First-principles data

Within r2SCAN meta-GGA, CaCeEuYBi<sub>2</sub>Au<sub>2</sub>O<sub>12</sub> (P1, No. 1) is found to have a shear elastic modulus of 38 GPa and a Young's modulus E of 102 GPa. Within r2SCAN meta-GGA, AuMoN (P-3) is found to have an enthalpy of formation of -0.33 eV/atom. Within vdW-DF-cx, Ge<sub>4</sub>Te<sub>3</sub>S (R3m, No. 160) is found to have a volume of 25.6 Å³/atom. ScSbS<sub>3</sub> (Pnma, No. 62) was studied in HSE06+D3, where its calculated smallest direct band-gap energy E<sub>g</sub>,dir equals 2.05 eV, its density equals 4.40 g/cm^3 and its E<sub>hull</sub> (compound itself excluded from the hull) equals 38 meV atom⁻¹. GdScO<sub>3</sub> (Cmcm, No. 63) was studied in r2SCAN meta-GGA, where its density equals 6.81 g/cm^3 and its cohesive energy per atom equals 7.06 eV/atom. In the lab, GdScO3 (perovskite, Pnma) shows a density of 6.638 g/cm³ (from unit-cell volume). Within linear response in r2SCAN, Ti<sub>4</sub>GeN<sub>3</sub> (P6<sub>3</sub>/mmc, No. 194) is found to have an electron-phonon mass enhancement parameter λ at the r2SCAN level of 0.55. Sc<sub>3</sub>RhB<sub>2</sub> (Pmmm, No. 47) was studied in PET-OMat, harmonic, on a structure that the potential relaxed and DFT didn't, where its frequency of the softest zone-centre optic mode with a machine-learning interatomic potential (negative when imaginary) equals 10 cm⁻¹, its MLIP highest zone-center phonon frequency without the non-analytical correction equals 764 cm⁻¹, its phonon ω<sub>min</sub> over cell-doubling q (ML potential, < 0 if imaginary) equals 5 cm⁻¹, its frequency of the most unstable phonon mode with a machine-learned interatomic potential (negative, or 0 if all modes are stable) equals 0 cm⁻¹, its highest phonon frequency from a machine-learned interatomic potential equals 769 cm⁻¹ and its MLIP-predicted mean phonon wavenumber equals 316 cm⁻¹. FeAuTe<sub>2</sub> (I-42d, No. 122) was studied in r2SCAN+rVV10, where its shear elastic modulus equals 12 GPa and its Young's modulus E equals 34 GPa. Cr5B2 (I4/mcm) was studied in r2SCAN meta-GGA, where its maximum magnetic moment on an individual atom equals 1.92 μ_B, its saturation magnetization equals 0.00 T, its spin polarization ratio at the Fermi energy (absolute value) equals 0.00 % and its energy gain of the FM state over the most stable alternative spin configuration equals -82 meV per magnetic atom. rutile SnO<sub>2</sub> (nonmagnetic calculation) was studied in r2SCAN meta-GGA, where its volume equals 12.1 Å³/atom. Experiment gives SnO2 (P42/mnm) a volume of 11.91 Å³/atom (diffraction). Within r2SCAN meta-GGA, LiCo<sub>2</sub>Rh (F-43m, No. 216) is found to have an enthalpy of formation of 0.01 eV/atom. CaPbO<sub>3</sub> (Pnma, No. 62) was studied in DD-r2SCANH with spin-orbit coupling, where its E<sub>g</sub>^dir − E<sub>g</sub> (DD-r2SCANH) equals 0.00 eV. Within r2SCAN+U, MgFe<sub>4</sub>O<sub>5</sub> (C222<sub>1</sub>, No. 20) is found to have a density of 4.63 g/cm^3 and an E<sub>hull</sub> (compound itself excluded from the hull) of 57 meV atom⁻¹. Within r2SCAN meta-GGA, Mo2FeAl8 (C2/m) is found to have a volume of 14.6 Å³/atom. Within r2SCAN meta-GGA, a (11-23) slab of C14 Laves phase NbFe<sub>2</sub> is found to have a surface formation energy of 2.76 J/m^2. Within r2SCAN+rVV10, WFeBi<sub>2</sub> (Cm, No. 8) is found to have an enthalpy of formation of 0.07 eV/atom. A (105) slab of Co<sub>2</sub>Be (I4/mmm, No. 139) was studied in r2SCAN meta-GGA, where its work function Φ equals 4.67 eV. Within r2SCAN+U, Na<sub>9</sub>Tl<sub>3</sub>NiCo<sub>7</sub>W<sub>6</sub>O<sub>32</sub> (Cm, No. 8) is found to have a total magnetic moment per atom of 0.00 μ_B/atom. Within r2SCAN meta-GGA, In2Al3N5 (Pna21) is found to have a volume of 12.2 Å³/atom. The (10-12) surface of CaCO3 (P63/mmc) was studied in r2SCAN meta-GGA, where its surface formation energy equals 0.58 J/m^2. As measured, CaCO3 (R-3c) has a surface energy of 0.23 J/m² (single crystal, solid-vapour). Within r2SCAN+rVV10, TlCd<sub>5</sub>O(OH)<sub>6</sub>F<sub>5</sub> (P1, No. 1) is found to have an enthalpy of formation of -1.56 eV/atom. Within r2SCAN meta-GGA, Mo<sub>3</sub>GeSi<sub>5</sub> (P-4m2, No. 115) is found to have a density of 6.78 g/cm^3, an E<sub>hull</sub> (compound itself excluded from the hull) of 26 meV atom⁻¹, a cohesive energy per atom of 5.29 eV/atom and a density of states at the Fermi level of 0.07 per eV per atom. Within PBEsol against the same structure relaxed again, CO<sub>2</sub> (I-42d, No. 122) (compare: structure) is found to have a PBEsol energy above the lower-energy polymorph reported for this attempt of 306 meV atom⁻¹. Cr<sub>4</sub>Si<sub>3</sub> (R-3, No. 148) (nonmagnetic calculation) was studied in r2SCAN meta-GGA, where its enthalpy of formation equals 0.05 eV/atom. Within PBEsol+DMFT at 600 K, AlVBO4 (P4122) is found to have a proportion of states on the magnetic ions at the poorer edge of the DMFT band gap, defined as 0 if the gap is absent or set by a broad band of 83 %. YGa4N5 (R3m) was studied in r2SCAN meta-GGA, where its enthalpy of formation equals -0.78 eV/atom. Within HSE06 fit to orders, MnFe<sub>2</sub>O<sub>4</sub> (P3m1, No. 156) (transition: Néel) is found to have a Curie-Weiss temperature from HSE06 energy mapping of -1536 K. Experimentally, MnFe2O4 (spinel, Fd-3m) has a Curie-Weiss temperature of 580 K (polycrystal, magnetic susceptibility). Within r2SCAN meta-GGA, Ni<sub>4</sub>Si<sub>3</sub> (Pnma, No. 62) is found to have a total magnetic moment per atom of 0.00 μ_B/atom. Within DFT (PBEsol), LiTi<sub>2</sub>Co<sub>2</sub>Rh<sub>4</sub>InSn<sub>2</sub> (I4/mmm, No. 139) is found to have a volume of 14.5 Å³/atom. Within r2SCAN+rVV10, FeCoRhSbAs4 (Pc) is found to have a total magnetic moment per atom of 0.00 μ_B/atom. LiMgSc<sub>5</sub>V<sub>2</sub>N<sub>8</sub> (P3m1, No. 156) was studied in r2SCAN meta-GGA, where its volume equals 10.7 Å³/atom. Within diffusion Monte Carlo on cohesion (with LDA's fixed nodes), GaAlO<sub>3</sub> (R-3, No. 148) is found to have a DMC cohesive energy of 5.79 eV/atom.